Computed values

[r²SCAN] C3 Nb2 Zr1 [Immm]: incompressibility = 284 GPa
[r²SCAN] Sr2MnO4 [I4/mmm]: incompressibility = 139 GPa; vs lab value: bulk modulus 129 GPa (layered perovskite, quoted from earlier high-pressure experiment)
[r²SCAN] M'-type YbTaO4: incompressibility = 156 GPa
[r²SCAN] Bi1 O4 Sc1 [P2/c]: incompressibility = 151 GPa
[r²SCAN] Fe3 Ge2 [R-3m]: incompressibility = 123 GPa
[r2SCAN+rVV10] antifluorite Na2Se: incompressibility = 27 GPa
[r²SCAN] B4 La2 Rh5 [Fmmm]: incompressibility = 186 GPa
[r²SCAN] Al1 As3 In2 [I-4m2]: incompressibility = 63 GPa
[r²SCAN] FeRh4Al5 [P4/mmm]: incompressibility = 190 GPa
[r²SCAN] Mn2FeSi [F-43m]: incompressibility = 136 GPa
[r²SCAN] Sr(H2PO2)2 [C2/c]: incompressibility = 16 GPa
[r²SCAN] Sn2 Sr1 Zn1 [P2_1/m]: incompressibility = 46 GPa
[r²SCAN] Co1 V1 [Pm-3m]: incompressibility = 209 GPa
[r2SCAN+rVV10] Cl3 Rb1 Zn1 [Cmc2_1]: incompressibility = 15 GPa
[r²SCAN] Fe8 Mg1 Zr3 [R3m]: incompressibility = 132 GPa
[r2SCAN+rVV10] Br2 Cl1 Y1 [C2/m]: incompressibility = 12 GPa
[r²SCAN] I1 Na5 O6 [C2/m]: incompressibility = 58 GPa
[r2SCAN+U+rVV10] Cu2 O5 V1 [P2_1/c]: incompressibility = 62 GPa
[r2SCAN+rVV10] Ga2 Mg1 S4 [I-4]: incompressibility = 46 GPa
[r²SCAN] C1 F1 K1 O3 Sr1 [P-6m2]: incompressibility = 50 GPa
[r2SCAN+rVV10] zinc-blende CdTe [F-43m]: incompressibility = 42 GPa; vs lab value: bulk modulus 42 GPa (zincblende)
[r²SCAN] BaPb2Cl6 [P-31m]: incompressibility = 24 GPa
[r2SCAN+rVV10] Na3PS4 [I-43m]: incompressibility = 29 GPa
[r2SCAN+rVV10] In2 Te1 [P-3m1]: incompressibility = 32 GPa
[r²SCAN] SrAg10Al2 [Immm]: incompressibility = 86 GPa
[r2SCAN+U] Fe3 Mn1 O5 [Cmcm]: incompressibility = 183 GPa
[r²SCAN] Ti2In2N [P63/mmc]: incompressibility = 116 GPa
[r²SCAN] CdInAlS4 [I-4]: incompressibility = 37 GPa
[r2SCAN+rVV10] Ca1 Pb2 Sb2 [R-3m]: incompressibility = 35 GPa
[r²SCAN] B1 Ge3 V5 [P6_3/mcm]: incompressibility = 137 GPa
[r²SCAN] AlCr2S4 [Fd-3m]: incompressibility = 89 GPa
[r²SCAN] ZrRh3Ge2 [P63/mmc]: incompressibility = 202 GPa